Q: What does PBEsol give for karrooite (MgTi2O5) (space group Cmcm)?
A: The atomic volume is 11.3 Å^3/atom.
When MgTi2O5 (Cmcm) is measured, the volume is 11.37 Å³/atom (diffraction).

Task: estimate the r²SCAN result for silver tantalate (space group C2/m).
Answer: atomic volume 13.3 Å^3/atom
When AgTaO3 (R3c) is measured, the volume is 12.10 Å³/atom (diffraction).

Task: estimate the LDA result for GeBi2Sb2Te7 (space group P-3m1).
Answer: atomic volume 31.0 Å^3/atom

Task: estimate the PBEsol result for orthorhombic NaTaO3 (space group Pnma).
Answer: atomic volume 11.8 Å^3/atom
Measurements on it find a volume of 11.74 Å³/atom (diffraction).

Q: What does r2SCAN+SOC give for SnAlMo4 (space group I422)?
A: The atomic volume is 16.9 Å^3/atom.

Q: What does HSE06 give for CsRb2Ag3BiSb (space group R3m)?
A: The atomic volume is 36.6 Å^3/atom.

Task: estimate the HSE06 result for CoNi6Si7 (space group P4/mmm) (-1% biaxial strain in the (100) plane).
Answer: atomic volume 10.8 Å^3/atom

Task: estimate the PET-OMat-S (machine-learned potential) result for carbon (space group C2/m).
Answer: atomic volume 6.2 Å^3/atom
In the lab, C (Fd-3m) shows a volume of 5.67 Å³/atom (313 K, diffraction).